DFT results

Task: estimate the perturbation theory (r2SCAN) result for Na₂PdO₂ (Immm, no. 71).
Answer: high-frequency dielectric constant ε_∞ used in the AMSET calculation 4.2

Q: What does r2SCAN+rVV10 give for CuGaSnS₄ (Imma, no. 74)?
A: The formation energy per atom is -0.59 eV atom⁻¹.

Task: estimate the DFT (r2SCAN) result for YNi₅Ge₃ (Pnma, no. 62).
Answer: degree of cancellation of the positive thermal expansivity contribution by negative-γ phonon modes at T = 300 K (r2SCAN meta-GGA) 0.00 %, α_V/3 at 300 K (r2SCAN, full QHA) 12.3 ppm/°C and CTE-mismatch stress per kelvin on a Si substrate (r2SCAN CTE) 2.06 MPa/K

Task: estimate the Boltzmann equation in r2SCAN+rVV10 result for Zn3BeTe4 (P-43m).
Answer: proportion of κ_L due to wave-like phonon tunnelling at 300 K (Boltzmann equation, r2SCAN) 1.00 %, ratio of largest to smallest principal lattice thermal conductivity at 300 K from the phonon Boltzmann equation at the r²SCAN level 1.00, lowest principal lattice thermal conductivity at 300 K from the phonon Boltzmann equation with r2SCAN force constants 16.46 W/(m·K), ⟨Γ/ω⟩ (phonon BTE, r2SCAN, 300 K) 0.70 % and direction-averaged lattice thermal conductivity κ_L at 300 K from dispersion-corrected r2SCAN 16.46 W/(m·K)

Q: What does hybrid DFT (HSE06) give for Cu2MgSnSe4 (I-4)?
A: The computed direct gap E_g^dir is 0.97 eV.

Q: What does DFT (r2SCAN) give for NdRu₃B₂ (P6/mmm, no. 191)?
A: The r2SCAN Fermi-surface spread of the superconducting gap Δ_k, including any spin-orbit correction is 100 %, the r2SCAN London penetration depth λ_L in the clean limit, including any SOC correction is 55 nm, the clean-limit coherence length (r2SCAN, with any SOC correction) is 131 nm, the λ × mean-squared phonon energy from r2SCAN (SOC correction included, if any) is 375 meV² and the ω_log is 14.5 meV.

Task: estimate the Meep, on r2SCAN+U with the gap of HSE06 result for Mn₂V₃O₈ (C2/m, no. 12).
Answer: wire-grid polarizer extinction ratio at 193 nm 33.9 dB and wire-grid transmission for the passed polarisation at 193 nm 29 %

Q: What does r2SCAN+rVV10 give for SrLa₅Bi₆ (C2/m, no. 12)?
A: The B_0 is 49 GPa.

Q: What does DFT (r2SCAN) give for Ca₂Si₃ (Cmcm, no. 63)?
A: The atomic volume is 21.8 Å³ per atom.

Q: What does DFT (r2SCAN) give for AgMg₂GaTe₄ (I4̄2m, no. 121)?
A: The highest principal lattice thermal conductivity (LTC) at 300 K from an r2SCAN phonon BTE calculation is 2.75 W/(m·K) and the relative increase in r²SCAN κ_lat at T = 300 K on removing phonon-isotope scattering is 1.36 %.

Q: What does r2SCAN+rVV10 give for 4H-NbSe₂ (P6̄m2, no. 187) (remark: the magnetic order is undecided)?
A: The net magnetization is 0.29 Bohr magnetons per atom.

Q: What does Boltzmann equation in r2SCAN+U give for Mn₂VO₅ (C2/c, no. 15) (remark: without scattering by spins)?
A: The r2SCAN+U Boltzmann-transport phonon thermal conductivity anisotropy factor (highest/lowest direction) at T = 300 K is 1.84, the lattice thermal conductivity along the least conductive direction at 300 K (r2SCAN+U) is 2.60 W/(m·K) and the κ_l,avg (300 K, phonon BTE, r2SCAN+U) is 3.57 W/(m·K).

Q: What does hybrid DFT (HSE06) give for Tm₃Au₃Sb₄ (I4̄3d, no. 220)?
A: The lattice thermal conductivity κ_a at 300 K (Boltzmann transport, HSE06 hybrid functional) is 1.29 W/(m·K), the HSE06-BTE κ_l ∥ b at 300 K is 1.29 W/(m·K), the phonon thermal conductivity along c at 300 K from Boltzmann transport calculations with the HSE06 hybrid functional is 1.29 W/(m·K), the phonon MFP at 50% of cumulative κ_L at 300 K from the HSE06 Boltzmann transport equation is 38.8 nm, the directionally averaged lattice thermal conductivity κ_L of the isotopically pure crystal at 300 K from the HSE06 phonon BTE is 1.31 W/(m·K) and the relative contribution of four-phonon processes to the scattering of heat-carrying modes at 300 K, from the Boltzmann transport equation with HSE06 is 5.4 %.

Q: What does r2SCAN+rVV10 give for Sc₇As₃Te₆ (C2/m, no. 12)?
A: The B_0 is 56 GPa.

Q: What does r2SCAN+rVV10 give for rhombohedral C60 polymer (C)?
A: The shear modulus G is 41 GPa and the Young's modulus (Y) is 98 GPa.
As measured, C (diamond, Fd-3m) has a shear modulus of 532.6 GPa (single crystal, GHz-ultrasonic interferometry) and a Young's modulus of 1141 GPa (natural diamond).

Q: What does DFT (r2SCAN) give for the (110) surface plane of Hf₃Sn (Cmcm, no. 63)?
A: The work function is 4.05 eV.

Task: estimate the DFT (r2SCAN) result for cubic SrTiO₃ (Pm3̄m, no. 221).
Answer: B_0 190 GPa
Experimentally, it has a bulk modulus of 174.1 GPa (adiabatic).

Q: What does DFT (r2SCAN) give for Sc₂MoO₆ (P4₂/mnm, no. 136)?
A: The highest principal lattice thermal conductivity (LTC) at 300 K from an r2SCAN phonon BTE calculation is 7.22 W/(m·K).

Q: What does r2SCAN+rVV10 give for the (110) surface of AgMg2AlS4 (I-42m)?
A: The surface energy σ is 0.76 J/m2.

Task: estimate the r2SCAN, for the best-conducting or the mean polarisation result for ZnIn5O8 (F-43m).
Answer: ħω at interband Im ε = 1 (best-conducting or mean polarization) 0.48 eV and lowest plasmon excitation energy (polarization-averaged or polarized along the best-conducting direction) 1.66 eV

Task: estimate the DFT (r2SCAN) result for Ti₅Ru₃ (P4/mmm, no. 123).
Answer: atomic volume 14.9 Å³ per atom

Task: estimate the Boltzmann equation in the hybrid HSE06 result for NaLuO₂ (R3̄m, no. 166) (temperature: 300).
Answer: direction-averaged lattice thermal conductivity κ_lat at 300 K from the HSE06 phonon BTE 9.92 W/(m·K), lattice thermal conductivity along the least conductive direction at 300 K (BTE, HSE06) 4.34 W/(m·K), κ_L,max/κ_L,min at 300 K (HSE06, BTE) 2.93, mean ratio of phonon linewidth to phonon frequency at 300 K from the Boltzmann equation with HSE06 force constants 2.45 % and ratio of coherences' conductivity κ_C to total lattice thermal conductivity at 300 K (Boltzmann equation, HSE06) 1.90 %

Task: estimate the DFT (r2SCAN) result for the (110) surface plane of La₃ScO₆ (Ia3̄, no. 206).
Answer: surface energy σ 0.84 J/m2

Q: What does r2SCAN+U give for Dy₂VO₅ (Pnma, no. 62) (remark: 4f moments left out)?
A: The net magnetization is 0.00 Bohr magnetons per atom.